Q: What does DFT (PBEsol) give for CdHgZnSe3 (space group No. 1)?
A: The a is 4.190 Å, the unit-cell parameter b is 6.883 Å and the c lattice constant is 11.18 Å.

Q: What does DFT (PBEsol) give for Ru2AgCu3 (space group No. 6)?
A: The a is 2.507 Å, the unit-cell parameter b is 4.435 Å, the c lattice constant is 7.208 Å, the crystal density is 10.54 g cm⁻³, the mean nearest-neighbor separation is 2.507 Å and the average distance between Cu and its 12 nearest neighbours is 2.641 Å.

Q: What does r2SCAN meta-GGA give for VIr8 (space group No. 139)?
A: The a is 8.127 Å and the c lattice constant is 3.826 Å.

Task: estimate the r2SCAN meta-GGA result for ordered Hf1.875Ti0.125Ir (space group No. 166).
Answer: a 8.611 Å and c lattice constant 21.65 Å

Task: estimate the r2SCAN meta-GGA result for a tin substitutional on gallium (Sn_Ga) in Na3GaI4 (space group No. 139) (on 1 of 4 sublattice sites).
Answer: a 6.530 Å, c lattice constant 12.99 Å, ⟨d⟩ from the doped site to its 6 NNs 3.307 Å and relative change in volume per atom 0.660 %

Q: What does r2SCAN meta-GGA give for Rb2Na2ThO4 (space group No. 12)?
A: The a is 13.11 Å, the unit-cell parameter b is 3.766 Å and the c lattice constant is 9.223 Å.

Q: What does r2SCAN meta-GGA give for YCo2Zn (space group No. 160)?
A: The a is 4.029 Å and the c lattice constant is 14.64 Å.

Task: estimate the r2SCAN meta-GGA result for a zinc substitutional on magnesium (Zn_Mg) in Ba2MgRuO6 (space group No. 225) (on 1 of 4 sublattice sites) (remark: not the ground state).
Answer: a 8.059 Å, ⟨d⟩ from the doped site to its 6 NNs 2.102 Å and relative change in volume per atom 0.131 %

Task: estimate the r2SCAN meta-GGA result for tetragonal Pt3Al (space group No. 127).
Answer: a 5.473 Å and c lattice constant 7.875 Å
Measurements on Pt3Al (P4/mbm) find a = 5.465, c = 7.804 Å (GaPt3 type, powder XRD with LaB6 standard).

Task: estimate the r2SCAN meta-GGA result for a lithium substitutional on silver (Li_Ag) in Ba2AgZn3 (space group No. 69) (on 1 of 4 sublattice sites).
Answer: a 9.017 Å, unit-cell parameter b 9.407 Å, c lattice constant 16.30 Å, ⟨d⟩ from the doped site to its 3 NNs 2.822 Å and relative change in volume per atom 0.948 %

Task: estimate the r2SCAN meta-GGA result for an indium substitutional on nickel (In_Ni) in epsilon-FeSi-type NiSi (on 1 of 16 sublattice sites).
Answer: a 4.618 Å, ⟨d⟩ from the doped site to its 7 NNs 2.736 Å and relative change in volume per atom 8.120 %

Task: estimate the HSE06 hybrid DFT result for RbNaCdO2 (space group C2/c).
Answer: a 7.432 Å, unit-cell parameter b 10.12 Å, c lattice constant 6.091 Å, crystal density 4.638 g cm⁻³, mean nearest-neighbor separation 2.371 Å and lattice angle β of the conventional cell 127.8 deg